Simulation summary

* yttrium oxybromide (YOBr) (space group P4/nmm): r2SCAN meta-GGA optical dielectric constant calculated with r2SCAN 3.95
* cubic diamond (carbon): r2SCAN meta-GGA magnetic moment per atom 0.00 μB per atom
* Li3(CN2)(OCN) (space group R3m): HSE06 hybrid DFT volume 11.8 Å³/atom
* lithium indium aluminum telluride Li3InAl4Te8 (space group P-4): r2SCAN meta-GGA magnetic moment per atom 0.00 μB per atom
* GdMnNiB6 (space group Imm2): PBEsol, quasi-harmonic to first order average linear thermal expansion coefficient at 300 K (PBEsol) 6.5 ×10⁻⁶ K⁻¹, DFT-PBEsol average linear TEC in the range 300–1000 K 8.4 ×10⁻⁶ K⁻¹, mode-averaged Grüneisen parameter at 300 K calculated with the PBEsol functional 1.41, PBEsol thermal pressure coefficient at 300 K 4.37 MPa/K
* yttrium tritelluride (YTe3) (space group Cmcm): linear response in PBEsol electron-phonon coupling strength 0.37
* hafnium zirconium sulfide HfZrS (space group P-6m2): GGA-PBEsol electron-phonon resistivity at 300 K 43.6 μΩ cm
* intermetallic NaSn2Bi2 (space group R-3m): r²SCAN+rVV10 crystallographic density D_x 7.11 g/cm^3, formation energy with respect to competing phases 49 meV atom⁻¹, cohesive energy of the solid 2.74 eV/atom, total density of states (TDOS) at E_F 0.47 per eV per atom
* ThSiO4 (space group I41/amd), temperature: 600: r2SCAN meta-GGA LTC in the direction of easiest heat flow at 600 K from the phonon Boltzmann equation at the r2SCAN level 8.64 W/m-K, r2SCAN-BTE orientationally averaged lattice thermal conductivity at 600 K in the isotopically pure limit 7.47 W/m-K, proportion of heat-carrying phonon scattering due to four-phonon interactions in an r2SCAN BTE calculation at 600 K 8 %, r2SCAN BTE mean free path Λ_50 at 50% thermal conductivity accumulation at 600 K 39.3 nm
* intermetallic SrTl3 (space group I4/mmm): r2SCAN meta-GGA width of the energy window where the principal components of Re ε differ in sign 0.00 eV, CIELAB chroma 4, color coordinate L* 91, a* -4, CIELAB b* 0.00, lowest principal plasma energy 5.58 eV
* intermetallic Ti2MnBe (space group Fm-3m): r2SCAN meta-GGA unscreened plasma frequency ω_p from the r²SCAN functional 3.32 eV, line resistivity at 8 nm linewidth and 300 K (square cross-section, r2SCAN) 48.5 μΩ cm, ρ_ph(77 K) from Ziman's formula with r2SCAN 2.56 μΩ cm, temperature coefficient of resistivity (TCR) due to electron-phonon scattering at 300 K, calculated with r2SCAN 0.41 % per K, electron mean free time in the Drude model at 300 K 16.1 fs, resistivity anisotropy ρ_max/ρ_min (r2SCAN) 1
* nickel indium germanide Ni5InGe (space group P4/mmm): r2SCAN meta-GGA magnetic moment per atom 0.00 μB per atom
* RbZr3C2O2 (space group R-3m), wavelength: 633, thickness: 10: PBEsol, for the best-conducting or the mean polarisation lowest plasmon energy ħω_p (highest-conductivity or averaged polarization) 1.24 eV, photon energy at which the interband ε_2 reaches 1 for the best-conducting or the mean polarization 1.24 eV
* KRh2As2 (space group I4/mmm): r2SCAN meta-GGA logarithmic moment ω_log of the Eliashberg spectral function at the r2SCAN level 15.0 meV, twice the first moment of the Eliashberg function α²F(ω) in r2SCAN 84 meV²
* copper niobium oxide CuNbO3 (space group R3c): r2SCAN meta-GGA volume 11.1 Å³/atom; vs experimental value: CuNbO3 (C2/m): volume 13.54 Å³/atom (diffraction)
* KAg(CN)2 (space group P-31c): HSE06 hybrid DFT E_f -0.01 eV/atom; vs experimental value: formation enthalpy -16.3 kJ/mol (298.15 K)
* lithium niobium sulfide LiNbS2 (space group R3m): r²SCAN+rVV10 magnetic moment per atom 0.00 μB per atom
* Li2HgSnSe4 (space group I-42m): r2SCAN meta-GGA magnetic moment per atom 0.00 μB per atom
* La2SbBr2 (space group P-3m1): r²SCAN+rVV10 volume 34.7 Å³/atom
* potassium copper selenide KCuSe (space group P63/mmc): r²SCAN, averaged at 300 K mean hole effective mass m_h* 0.50 m_0
* AcH3 (space group P63/m): r2SCAN meta-GGA E_f -0.56 eV/atom
* Na2TaAsO6 (space group Fm-3m): HSE06 hybrid DFT calculated energy gap 4.58 eV
* CsHg(CO3)F (space group P-6): DD-r²SCANH with spin-orbit coupling calculated energy gap 5.28 eV
* Sr2PdH4 (space group Pnma): r2SCAN meta-GGA volume 14.5 Å³/atom